Simulation summary

Q: What does DFT-HSE06 give for NaAgFe$_2$S$_4$ (space group I-4)?
A: The computed E$_{gap}$ is 2.02 eV.

Task: estimate the DFT-r2SCAN result for BaYCuO3 (space group P2/c).
Answer: calculated density 5.27 g/cm3, E$_{compound}$ − E$_{competing}$ phases 47 meV per atom and crystal binding energy relative to isolated atoms 5.76 eV per atom

Q: What does DFT-r2SCAN give for YAu$_3$O$_3$ (space group P6$_3$/mmc)?
A: The computed smallest direct band-gap energy E$_g$,dir is 0.45 eV.

Task: estimate the HSE06+D3 result for Sc$_2$SnSb$_2$S$_8$ (space group C2/m).
Answer: computed E$_{gap}$ 1.37 eV

Q: What does DFT-r2SCAN give for ordered Sn$_{0.75}$Ge$_{0.25}$ (space group Pmma)?
A: The shear modulus is 29 GPa and the Young's modulus E is 71 GPa.

Q: What does DFT-r2SCAN give for K$_4$GeO$_3$(NH$_2$)$_2$ (space group P2$_1$/c)?
A: The heat of formation is -1.09 eV per atom.

Q: What does r²SCAN+rVV10 give for AlO(NO3) (space group P-1)?
A: The net spin moment is 0.00 μB/atom.

Q: What does r²SCAN+U give for BaCo$_2$GeO$_6$ (space group I4/mmm)?
A: The largest local moment is 1.75 μB, the volume magnetization μ$_{0M}$ is 0.00 T and the ferromagnetic stabilization energy relative to the lowest competing magnetic order is -1 meV per magnetic atom.

Q: What does r²SCAN+rVV10 give for InGa3S6 (space group P-31m)?
A: The net spin moment is 0.00 μB/atom.

Task: estimate the DFT-PBEsol result for Ti5Fe2GeC5 (space group P4/mmm).
Answer: calculated density 5.92 g/cm3, E$_{compound}$ − E$_{competing}$ phases 26 meV per atom and DOS at the Fermi level 0.31 per eV per atom

Q: What does r²SCAN+rVV10 give for the (100) surface of PbCrO4 (space group P21/c) (no spin)?
A: The E$_{surf}$ is 0.42 J/m^2.

Measurements on NaOsO3 (Pnma) find a band gap of 0.1 eV (extrapolated to 0 K, by optical conductivity).
Q: What does DFT-HSE06 give for orthorhombic perovskite NaOsO$_3$?
A: The computed smallest direct band-gap energy E$_g$,dir is 1.75 eV.